{"compound": "hexagonal As1 Nb1", "space_group": "P6_3/mmc, no. 194", "method": "PET-MAD-S 1.6 (machine-learned potential)", "shear modulus (Hill average) [GPa]": 96.17, "Young's modulus (Hill average) [GPa]": 238.8, "energy relative to the I41md structure [meV/atom]": 47.97}
{"compound": "trigonal Al3 As6 Ga2 In1", "space_group": "P31m, no. 157", "method": "MACE-MPA-0 (machine-learned potential)", "shear modulus (Hill average) [GPa]": 30.06, "Young's modulus (Hill average) [GPa]": 78.58, "elastic constant C11 [GPa]": 113.4, "elastic constant C12 [GPa]": 55.38, "elastic constant C13 [GPa]": 34.80, "elastic constant C33 [GPa]": 133.9}
{"compound": "monoclinic Ag1 Cu1 In1 Sn1", "space_group": "Pm, no. 6", "method": "PET-MAD-S 1.6 (machine-learned potential)", "shear modulus (Hill average) [GPa]": 12.11, "Young's modulus (Hill average) [GPa]": 34.21, "Poisson's ratio (Hill average)": 0.412, "longitudinal speed of sound in a polycrystal [km/s]": 3.123, "transverse speed of sound in a polycrystal [km/s]": 1.206, "elastic Debye temperature [K]": 149.5}
{"compound": "diaspore (HAlO2)", "space_group": "Pnma", "expt.": "shear modulus = 117.2 GPa (by Brillouin spectroscopy, on a single crystal); HAlO2 (Pmn21): longitudinal speed of sound = 10.04 km/s (single crystal, 295 K, Brillouin scattering), transverse speed of sound = 6.41 km/s (single crystal, 295 K, Brillouin scattering)", "method": "SevenNet-0 (machine-learned potential)", "shear modulus (Hill average) [GPa]": 110.2, "Young's modulus (Hill average) [GPa]": 267.8, "Poisson's ratio (Hill average)": 0.215, "longitudinal speed of sound in a polycrystal [km/s]": 9.572, "transverse speed of sound in a polycrystal [km/s]": 5.767, "elastic Debye temperature [K]": 969.2}
{"compound": "monoclinic Cu1 Fe1 O7 P2", "space_group": "C2, no. 5", "method": "MACE-MPA-0 (machine-learned potential)", "shear modulus (Hill average) [GPa]": 29.88, "Young's modulus (Hill average) [GPa]": 80.64, "Poisson's ratio (Hill average)": 0.349, "longitudinal speed of sound in a polycrystal [km/s]": 5.788, "transverse speed of sound in a polycrystal [km/s]": 2.784, "elastic Debye temperature [K]": 413.0}
{"compound": "Hf2VWMn4", "space_group": "R-3m", "method": "PET-OMat-S (machine-learned potential)", "shear modulus (Hill average) [GPa]": 75.70, "Young's modulus (Hill average) [GPa]": 200.7, "elastic constant C11 [GPa]": 287.4, "elastic constant C12 [GPa]": 131.9, "elastic constant C13 [GPa]": 155.6, "elastic constant C33 [GPa]": 267.3}
{"compound": "tetragonal Fe1 Mn1 Pd1", "space_group": "I4mm, no. 107", "method": "MACE-MPA-0 (machine-learned potential)", "remark": "doubtful: it relaxed to a cell whose proportions differ from the given one's by over 8%", "shear modulus (Hill average) [GPa]": 52.60, "Young's modulus (Hill average) [GPa]": 136.3, "highest zone-centre vibration of the computed cell [cm⁻¹]": 201.9}
{"compound": "rhombohedral Mg1 S2 Sr1", "space_group": "R-3m, no. 166", "method": "PET-MAD-S 1.6 (machine-learned potential)", "shear modulus (Hill average) [GPa]": 37.73, "Young's modulus (Hill average) [GPa]": 94.28, "elastic constant C11 [GPa]": 107.0, "elastic constant C12 [GPa]": 41.49, "elastic constant C13 [GPa]": 37.74, "elastic constant C33 [GPa]": 116.4}
{"compound": "2H-AlP", "method": "PET-OMat-S (machine-learned potential)", "shear modulus (Hill average) [GPa]": 46.33, "Young's modulus (Hill average) [GPa]": 117.2, "elastic constant C11 [GPa]": 150.8, "elastic constant C12 [GPa]": 59.42, "elastic constant C13 [GPa]": 39.01, "elastic constant C33 [GPa]": 171.6}
{"compound": "tetragonal ordered CdS0.2Se0.8", "space_group": "I-4m2, no. 119", "method": "PET-OMAD-S (machine-learned potential)", "shear modulus (Hill average) [GPa]": 14.96, "Young's modulus (Hill average) [GPa]": 41.01, "elastic constant C11 [GPa]": 78.05, "elastic constant C12 [GPa]": 33.34, "elastic constant C13 [GPa]": 47.13, "elastic constant C33 [GPa]": 64.03}
{"compound": "Co3IrSi4", "space_group": "R3", "method": "SevenNet-l3i5 (machine-learned potential)", "shear modulus (Hill average) [GPa]": 67.08, "Young's modulus (Hill average) [GPa]": 182.8, "elastic constant C11 [GPa]": 318.7, "elastic constant C12 [GPa]": 170.9, "elastic constant C13 [GPa]": 171.0, "elastic constant C33 [GPa]": 326.4}
{"compound": "tetragonal Ge", "space_group": "I4/mmm, no. 139", "expt.": "Ge (Fd-3m): shear modulus = 52 GPa (300 K, sqrt(C44(C11-C12)/2) from single-crystal constants), Young's modulus = 141 GPa (orientation average)", "method": "PET-OMAD-S (machine-learned potential)", "shear modulus (Hill average) [GPa]": 28.49, "Young's modulus (Hill average) [GPa]": 73.32, "elastic constant C11 [GPa]": 87.16, "elastic constant C12 [GPa]": 43.96, "elastic constant C13 [GPa]": 35.46, "elastic constant C33 [GPa]": 113.8}
{"compound": "L12 Pt3Pb", "space_group": "Pm-3m", "method": "PET-OMat-S (machine-learned potential)", "shear modulus (Hill average) [GPa]": 40.28, "Young's modulus (Hill average) [GPa]": 112.2, "elastic constant C11 [GPa]": 216.1, "elastic constant C12 [GPa]": 151.5, "elastic constant C44 [GPa]": 46.73, "Poisson's ratio (Hill average)": 0.392}
{"compound": "monoclinic C2 N2 Ta3 W1", "space_group": "Cm, no. 8", "method": "PET-OMAD-S (machine-learned potential)", "shear modulus (Hill average) [GPa]": 205.2, "Young's modulus (Hill average) [GPa]": 507.3}
{"compound": "tetragonal Co3 Fe1 Mn1 Ni3", "space_group": "P4mm, no. 99", "method": "MACE-MPA-0 (machine-learned potential)", "shear modulus (Hill average) [GPa]": 83.89, "Young's modulus (Hill average) [GPa]": 215.6, "elastic constant C11 [GPa]": 224.9, "elastic constant C12 [GPa]": 126.1, "elastic constant C13 [GPa]": 139.5, "elastic constant C33 [GPa]": 249.2}
{"compound": "Janus SnSSe", "method": "PET-MAD-S 1.6+D3(BJ) (machine-learned potential)", "shear modulus (Hill average) [GPa]": 20.78, "Young's modulus (Hill average) [GPa]": 52.75, "elastic constant C11 [GPa]": 116.4, "elastic constant C12 [GPa]": 41.90, "elastic constant C13 [GPa]": 14.47, "elastic constant C33 [GPa]": 35.99}